- bismuth gallium oxide BiGaO3 in P2_1/c, no. 14, (001) facet, film thickness 3.8 Å: HISS+SOC (remark: doubtful: it includes the strain energy of another functional's geometry) surface energy per unit area 0.3 J/m2
- Sc-Co-Au compound Sc4Co2Au in R-3m, no. 166, (0001) facet, film thickness 7.1 Å: MS-B86bl electron work function 2.6 eV
- MgRhPdZn in F-43m, In substituting for Mg, 1 in 8: DFT-PBEsol (remark: doubtful) ΔE_sub 0.1 eV
- thallium cobalt bismuth chloride TlCoBiCl6 in P312, no. 149, (11-20) facet, film thickness 6.7 Å: DFT-PBEsol calculated electronic band gap 0.7 eV
- ordered Hf0.5Zr1.5Ni3 in Cm, no. 8: DFT-HSE06 ΔHf -0.3 eV atom⁻¹
- dicobalt boride (Co2B) in I4/mcm, no. 140: DFT (LDA) density of states within about 0.4 eV of the Fermi energy 1.114 states/eV per atom, spin polarization near the Fermi level -40.44 %, largest local magnetic moment (spin contribution) 0.786 Bohr magnetons; vs measured: ordered moment 0.8 μB (tetragonal CuAl2-type, for Co)
- ZrTa3Ga2 in Fmm2: DFT-PBEsol ΔHf -0.3 eV atom⁻¹
- Ti-Pd-Au compound TiPd2Au4 in C2/m, no. 12, point defect Sc_Ti, 1 of 4 replaced: optB88-vdW density of states within about 0.4 eV of the Fermi energy 0.506 states/eV per atom
- CdHg2Zn2Te5 in C2, (100) surface, 15.0 Å film: PET-OMAD-S (machine-learned potential) surface energy per unit area 0.4 J/m2
- Ti-Co-Al compound TiCoAl in P6_3/mmc, no. 194, (10-10) facet, film thickness 3.6 Å: DFT-r2SCAN electron work function 3.0 eV
- Ti-Nb-Ru-Al compound Ti2NbRu6Al3 in P-3m1, no. 164, point defect Ta_Nb, 1 of 4 replaced: BEEF-vdW (remark: doubtful: it includes the strain energy of another functional's geometry) ΔE_sub -0.3 eV
- CsOsNO3 in Pnma, F substituting for O (3-fold site), 1 in 12: DFT-HSE06 calculated HOMO-LUMO energy gap ΔEHL 2.594 eV, net μ_spin per cell 1 Bohr magnetons, largest local magnetic moment (spin contribution) 0.322 Bohr magnetons